Fe₂La₃H₁₅ (R3m); HSE06; computed VBM–CBM gap 2.7 eV
Al₄ThSmPr (Pmmn), H in an interstitial position; r2SCAN (remark: 4f moments left out); H binding energy (one added atom) 0.84 eV; partial atomic volume of a single added H atom -1.6 Å³; change in total magnetic moment of the cell on adding one H atom -1.1 Bohr magnetons
TaAg₃Ca₂O₆ (C2/m); the study of doping limits (r2SCAN, against HSE06's band edges); E_F − E_V at the p-type doping limit 0.01 eV; n-type Fermi-level limit below E_C 1.00 eV
Zn (P-3m1); r2SCAN; atomic volume 15 A^3/atom [experimental value: Zn (P63/mmc): volume 15.21 Å³/atom (diffraction)]
Pt₂Ir₂OsNi₃ (P4/mmm), (104) facet; PET-MAD; E_ads(N₂, molecular) (MLIP energies and geometries) -0.52 eV
10^18.35 cm⁻³ As-doped CdTe from growth at 950 °C and anion share 0.42; HSE (33% exact exchange) defect energies in mass action; base-10 logarithm of the hole concentration per cm³ 17.95; log10 of the number of compensating elementary charges per cm³ 16.59; supersaturation expressed as a chemical potential difference -0.258 eV
Rb4In2O3 (C2/m), (110) surface; HSE06, with the vacuum from r2SCAN+rVV10; ionization energy (HSE06) 1.93 eV; EA (HSE06) 0.52 eV
Pb in a dilute Ir–Pb alloy at 675 °C and −0.5 GPa; PBEsol barriers and modes in the five-frequency model (remark: positive pressure is hydrostatic tension); log base 10 of the solute diffusivity in square centimeters per second -23.77
WS₂ grown at 900 °C with anion share 0, incorporating 30% WSe₂ and 10^19 tantalum atoms per cm³; VASP (PBEsol with hybrid band edges); base-10 logarithm of the hole concentration per cm³ 17.76; solid solubility as log10(atoms/cm³) 20.51; supersaturation expressed as a chemical potential difference -0.818 eV
Au₂La (Imma); r2SCAN+rVV10; total magnetic moment per atom 0.0 μ_B/atom
AlNiPt₂ (I4/mmm); r2SCAN; formation energy per atom -0.7 eV/atom
PtAgKCl₆ (R3); r2SCAN+rVV10; formation energy per atom -1.1 eV/atom